Simulation summary

crystal, space group, system, measured, theory, remark, result
ZnSnAsSb, "R3m, No. 160", -, -, PBEsol, -, atomic volume 28 Å^3/atom
Mg3ZnO4, "C2/m, No. 12", -, -, MACE-MPA-0+D3(BJ) (machine-learned potential), -, atomic volume 9 Å^3/atom
HfTe2, "P-3m1, No. 164", "two-dimensional structure, 1 monolayer", -, optB88-vdW, -, energy of cleavage 0.4 J/m^2
beta-Si3N4(0001), -, film 5.8 angstroms in thickness, "bulk Si3N4 (γ, spinel, Fd-3m): band gap = 5.05 eV", LDA, -, calculated min. direct gap 2.285 eV
Au(100), "I4/mmm, No. 139", film 5.1 angstroms in thickness, Au (Fm-3m): mean surface energy = 1.41 J/m² (near melting point), EAM (force field), -, surface energy γ 1.4 J/m^2
polar orthorhombic HfO2(010), "Pca21, No. 29", film 15.1 angstroms in thickness, -, MACE-MPA-0 (machine-learned potential), -, surface energy γ 1.6 J/m^2
Na4SeS5, "Cm, No. 8", -, -, PET-OMat-S+D3(BJ) (machine-learned potential), -, "polycrystalline shear modulus in the Voigt-Reuss-Hill approximation 12.49 GPa; isotropic Young's modulus in the Voigt–Reuss–Hill (VRH) scheme 32.96 GPa; highest zone-center phonon frequency of the computed cell 426.6 cm-1; E_mix (ref. Na2S3 and Na2Se3, both Cmc21) -1.298 meV per atom; VRH Poisson's ratio 0.319; speed of sound (longitudinal, polycrystalline) 4.200 km s⁻¹"
γ-Ge3N4, Fd-3m, "S substituting for N, 1 in 16", -, SevenNet-l3i5 (machine-learned potential), -, substitution energy 1.7 eV
PtCrSb2, P-3m1, "(10-10) surface, 14.3 Å film", -, PBE, doubtful: it includes the strain energy of another functional's geometry, surface energy γ 0.6 J/m^2
GeSi2N4(010), "P21/m, No. 11", film 7.4 angstroms in thickness, -, HSE06@PBE, -, calculated energy band gap 2.3 eV
L12 Mg3Sn, -, "neutral magnesium antisite on the tin site, 32-atom supercell", -, PBEsol, doubtful, density of electronic states g(E) within roughly 0.4 eV on either side of the Fermi level 0.425 states/eV per atom
Ba2TiRuO6, P4/mmm, -, -, PBE, -, atomic volume 13 Å^3/atom
delafossite CuInO2(10-10), "R-3m, No. 166", film 4.8 angstroms in thickness, -, PBE+D3, -, WF 5.3 eV
Ge3Si2C3(11-20), "P3m1, No. 156", film 8.2 angstroms in thickness, -, PBEsol, doubtful: it includes the strain energy of another functional's geometry, surface energy γ 1.0 J/m^2
Ru, -, "(111) film, about 13 Å thick, with Rh for the outermost Ru", -, LDA, -, density of electronic states g(E) within roughly 0.2 eV on either side of the Fermi level 1.142 states/eV per atom
orthorhombic ZnAs(001), -, film 11.5 angstroms in thickness, -, PBE, -, valence band maximum below the vacuum level 4.7 eV
Ga3P2As(100), "Imm2, No. 44", film 3.9 angstroms in thickness, -, GLLB-SC, -, calculated energy band gap 2.9 eV
ScInN2, "R-3m, No. 166", -, -, PET-MAD-S 1.6 (machine-learned potential), -, lowest ω_opt(Γ) (< 0 if imaginary) 155.7 cm-1
BaSrZrTiO6, "F-43m, No. 216", "iron atom occupying a zirconium lattice site, 1/4 substitution", -, PBE, -, total spin moment per cell 4 μ_B; maximum local spin moment 3.087 μ_B
In3Al2As5, Cm, -, -, PBE0@PBE, -, calculated widest gap in the density of states around EF 1.699 eV; calculated E_LUMO − E_HOMO 1.699 eV
NbWS3Te, "P3m1, No. 156", "at a (0001) biaxial strain of +0.8%, indices referred to the ordered structure's axes", -, PBE, doubtful, density of electronic states g(E) within roughly 0.4 eV on either side of the Fermi level 0.421 states/eV per atom
BaPbNb2O6, "P4/mmm, No. 123", "neutral barium vacancy, 40-atom cell, chemical potentials of the pure elements", -, MACE-MPA-0 (machine-learned potential), -, formation energy E_f 2.7 eV
BaSn5, P6/mmm, -, "a = 5.368, c = 7.097 Å (hexagonal, AlB2-derived variant, 300 K, powder x-ray diffraction with Si internal standard)", PBEsol, -, length of lattice vector a 5.345 angstrom; cell length c 7.062 angstrom
Y2ScAlN4, "R3m, No. 160", "neutral scandium vacancy, 32-atom cell, chemical potentials of the pure elements", -, r²SCAN, -, formation energy E_f 9.9 eV